Calculated properties

MACE-MPA-0 (machine-learned potential) predicts that Nb4ZnC2P in P-6m2 (remark: without LO-TO splitting) has a highest-frequency Γ mode without LO–TO splitting of 522 cm^-1.
HSE06 gives Ba2 Ge1 Ni1 in Cm a volume of 37 A^3/atom.
r²SCAN predicts that PtCoO2 in R-3m (-1.5% biaxial strain in the (10-10) plane) has a lowest optical-branch frequency at the BZ center (negative for an imaginary mode) of 165.3 cm^-1.
PBEsol predicts that Au2 Sb1 Sn1 in R3m (remark: without LO-TO splitting) has a highest-frequency Γ mode without LO–TO splitting of 125 cm^-1.
r²SCAN predicts that hexagonal delafossite ScCuO2 has a Tr(κL)/3 at 300 K of 24.60 W/mK, a lattice thermal conductivity κ⊥ (normal to c) at 300 K of 20.95 W/mK, a lattice thermal conductivity in the c direction at 300 K of 31.91 W/mK and an isotropic average of the lattice thermal conductivity tensor at 300 K in the absence of isotopic disorder of 25.25 W/mK.
vdW-DF-C09 gives MgPt5P in P4/mmm a volume of 15 A^3/atom.
TM predicts that Al1 In2 N4 Sc1 in P2/m has a calculated energy band gap of 1.0 eV.
PBEsol+SOC predicts that Co4 Rh1 in I4/m has a total magnetic moment per atom of 1.5 μB/atom.
r²SCAN gives S3 Sc2 in Fddd a mean electronic dielectric constant ε∞ of 7.084 and a polarization-averaged long-wavelength refractive index of 2.662.
MS-B86bl gives As1 Bi2 S1 in R-3m a volume of 26 A^3/atom.
r²SCAN predicts that Ag2 As2 Ba1 Ca1 in P-3m1 (+2% isotropic strain within the (11-20) plane) has a lattice constant a of 4.605 Å, a length of lattice vector c of 8.489 Å, a density ρ of 5.876 g cm⁻³, a mean nearest-neighbour (NN) spacing of 2.864 Å, a shortest Ag–X distance (X in the first shell) of 2.634 Å and a longest Ag bond length in the first coordination shell of 2.660 Å.
HSE06 predicts that Au1 Zn2 Zr1 in Fm-3m has a C44 of 54.03 GPa, a Poisson's ratio νH in the Hill approximation of 0.349, a longitudinal sound velocity vl (polycrystalline) of 4.136 km/s, a shear sound speed (polycrystalline) of 1.994 km/s and a θD from elastic constants of 261.3 K.
r2SCAN-L predicts that Ca4Au in Pm-3m (on the lattice of Ca4Ni) has a calculated energy band gap of 0.0 eV.
WC predicts that Al1 Ru1 Ta2 in Immm has a formation energy per atom of -0.3 eV per atom.
HISS predicts that Al1 Cu1 in Pm-3m has a volume of 13 A^3/atom. Experimentally, Al1 Cu1 (C2/m) has a volume of 14.03 Å³/atom (diffraction).
r²SCAN predicts that Ge1 O4 Pt1 in I4_1md has a lowest optical-branch frequency at the BZ center (negative for an imaginary mode) of 71.10 cm^-1.